formula & symmetry & system & method & remark & result & observed \\
\hline
SnAu$_9$(010) slab & C2/m & slab thickness = 6.2 Å & HSE06 hybrid DFT & - & calculated band gap E$_g$ 0.0 eV & - \\
α-tellurium dioxide & - & substitutional Fe impurity at the Te site, substituted fraction x = 1/16 & r2SCAN+rVV10 & - & net magnetic moment of the simulation cell (spin only) 4 μ_B; maximum local spin moment 3.048 μ_B & - \\
ditungsten trinitride & Cm & neutral W interstitial, supercell of 30 atoms & DFT (PBEsol) & doubtful: the average over energy may be far from the value at the Fermi level itself, and can even change the other way & electronic DOS in a window of about ±0.4 eV centered on the Fermi energy 0.239 states/eV per atom & - \\
PtTi$_2$SiGe & Pmc2$_1$ & - & rev-vdW-DF2 & - & electronic DOS in a window of about ±0.4 eV centered on the Fermi energy 0.664 states/eV per atom & - \\
tin diselenide & C2/m & - & HSE06+D3(BJ) & - & calculated band gap E$_g$ 1.3 eV & SnSe2 (P-3m1): band gap = 1.2 eV (300 K, optical absorption) \\
SrMg2Ag & Cmcm & (001) surface, 12.6 Å film & DFT (PBEsol) & - & work function φ 3.3 eV & - \\
RuNiGe4 & I4/mcm & - & PET-OMat-S (machine-learned potential) & - & B$_0$ 123 GPa & - \\
Ca2CdAs2 & Cmc21 & neutral As vacancy (8-fold site), 30-atom cell, from the pure elements & rev-vdW-DF2 & doubtful: it includes the strain energy of another functional's geometry & ΔE$_f$ 2.9 eV & - \\
defect antifluorite CoLi$_6$O$_4$ & - & substitutional S impurity at the O site, substituted fraction x = 1/16 & r2SCAN+rVV10 & - & calculated max. energy gap near E$_F$ 1.636 eV; calculated gap between the highest occupied and lowest unoccupied levels 1.636 eV & - \\
Zr2Pt2TeS2Se5 & Pm & - & vdW-DF-cx & - & electronic DOS in a window of about ±0.4 eV centered on the Fermi energy 0.162 states/eV per atom & - \\
Al$_6$Cu$_2$AgNi & Cm & neutral Al vacancy (site 5 of 6), 30 atoms per supercell, pure elements as reference & r2SCAN+rVV10 & - & ΔE$_f$ 0.9 eV & - \\
Zn$_6$S$_3$SeTe$_2$ & P1 & substitutional Cl impurity at the S site (site 1 of 3), substituted fraction x = 1/6 & HSE06 hybrid DFT & - & calculated max. energy gap near E$_F$ 1.657 eV; calculated gap between the highest occupied and lowest unoccupied levels 0.000 eV & - \\
ordered MnP$_{0.25}$As$_{0.75}$ & Pm & - & r2SCAN meta-GGA & doubtful & volume per atom 17 Å³/atom & - \\
indium phosphide & - & substitutional Au impurity at the In site, substituted fraction x = 1/16 & HSE06 hybrid DFT & - & calculated max. energy gap near E$_F$ 0.926 eV; calculated gap between the highest occupied and lowest unoccupied levels 0.000 eV & undoped InP (cubic (-43m), F-43m): band gap = 1.35 eV \\
Ti$_2$Hf$_5$C$_7$ & C2/m & neutral C vacancy (site 4 of 4), 42 atoms per supercell, pure elements as reference & r2SCAN meta-GGA & - & ΔE$_f$ 1.0 eV & - \\
ZnPdBaSb$_2$ & Cmme & - & r2SCAN+rVV10 & - & electronic DOS in a window of about ±0.4 eV centered on the Fermi energy 0.277 states/eV per atom & - \\